DFT results

At the optB88-vdW level, ordered CuIn0.5Al0.5Te2 (I-4) shows a calculated smallest direct gap of 0.406 eV.
According to LDA, fluorite-type CoSi2 (Fm-3m) (under 10 GPa pressure) has a density of states within about 0.2 eV of the Fermi level of 0.316 states/eV per atom and a mean Fermi velocity of 7.859 10⁵ m/s.
At the PBE0@PBE level, ordered Mg0.4Cd0.6Se0.2Te0.8 (Cm) (under uniaxial strain of +3% in the [010] direction) shows a calculated smallest direct gap of 2.491 eV.
According to LDA, hexagonal CsMgCl3 (P63/mmc) (+1.5% uniaxial strain along [0001]) has an electron effective mass of 0.34 electron masses.
At the PBE level, the Cd-Bi compound CdBi2 (P6/mmm) shows a density of states within about 0.2 eV of the Fermi level of 0.617 states/eV per atom, a mean Fermi velocity of 8.558 10⁵ m/s, a Drude plasma energy (mean over directions) of 7.713 eV, a Drude plasma energy (in the basal plane) of 7.013 eV, a Drude plasma energy (along c) of 8.952 eV and a resistivity times mean free path, ρλ (mean over directions) of 9.382 10⁻¹⁶ Ω m².
According to MACE-MPA-0 (machine-learned potential), MoHgNSb (P3m1) has a formation energy of 0.5 eV per atom.
At the GW (G0W0@PBE) level, the yttrium tantalum oxide YTaO4 (P-4m2) shows a calculated smallest direct gap of 4.227 eV. Measurements on YTaO4 (C2/c) find an optical gap of 5.0 eV (single crystal, absorption edge from Tauc plots of polarized transmittance).
According to PBE, Li4MnCo3O8 (C2/m) (remark: doubtful: the average over energy may be far from the value at the Fermi level itself, and can even change the other way) has a density of states within about 0.4 eV of the Fermi level of 0.261 states/eV per atom and a spin polarisation near the Fermi level of 5.95 %.
According to vdW-DF-cx, a 2D sheet of iron bismuth chloride Fe2BiCl (remark: doubtful) has a work function of 4.4 eV.
According to LDA, SnCdSeTe (P4/mmm) (on the lattice of SnGeSeTe) has a calculated band gap of 0.0 eV.
At the PBE level, the zirconium titanium vanadium silicide ZrTi2VSi4 (Pmmm) shows a density of states within about 0.2 eV of the Fermi level of 0.582 states/eV per atom.
At the PBEsol level, HfPN3 (Amm2) (remark: doubtful) shows a mean electronic relative permittivity of 5.487 and a long-wavelength refractive index (mean over directions) of 2.342.
At the PBE level, CoZrP2 (P4/nmm) shows a volume of 14 Å³ per atom.
At the GFN1-xTB (tight binding) level, a 2D sheet of tungsten sulfide WS2 (+1% in-plane biaxial strain) shows an energy relative to the unstrained cell of 2.533 meV/atom and a mean in-plane stress, positive in tension of 1.339 N/m.
At the r2SCAN level, D022 NbAl3 (I4/mmm) shows a volume of 16 Å³ per atom.
According to PBE, In3Cu3Sb2 (Pmm2) has a density of states within about 0.2 eV of the Fermi level of 0.432 states/eV per atom.
At the r2SCAN level, ordered Nb0.4Ta0.6C (C2/m) shows a density of 11.70 g/cm³, a mean distance to the nearest neighbour of 2.226 Å, a lattice constant a of 9.996 Å, a lattice constant b of 4.477 Å, a lattice constant c of 7.070 Å and a β of the conventional cell of 135.0 °.
At the LDA level, a 2D sheet of HfSSe (+2.25% in-plane biaxial strain) shows a lowest optical phonon at the zone centre (negative if imaginary) of 108.1 cm⁻¹.
At the PET-OMat-S (machine-learned potential) level, Cu3AsSe4 (I-42m) (+1% biaxial strain in the (001) plane) shows an energy relative to the unstrained cell of 0.950 meV/atom and a mean in-plane stress, positive in tension of 0.693 GPa.
At the WC level, w-AlN (+2% biaxial strain parallel to (0001)) shows a calculated band gap of 3.6 eV. Measurements on unstrained AlN (P63mc) find a band gap of 6.1 eV (direct).
At the r2SCAN level, Hf2Zr2CN3 (Imm2) (remark: doubtful: it includes the strain energy of another functional's geometry) shows a formation energy of -1.8 eV per atom.
According to PBEsol, EuMnBi2 (P4/nmm) (on the lattice of CaMnBi2) has a mean distance to the nearest neighbour of 3.004 Å and a mean distance from the Eu site to its 12 nearest neighbours of 3.401 Å.
At the PBE level, ordered GeS0.5Se0.5 (R-3m) shows a shear modulus (Hill average) of 46.80 GPa, a Young's modulus (Hill average) of 112.1 GPa, an elastic constant C11 of 120.2 GPa, an elastic constant C12 of 25.89 GPa, an elastic constant C13 of 39.57 GPa and an elastic constant C33 of 105.2 GPa.
According to LDA, a sheet of SnS2 (+3% biaxial strain in its plane) has an electron effective mass of 0.38 electron masses.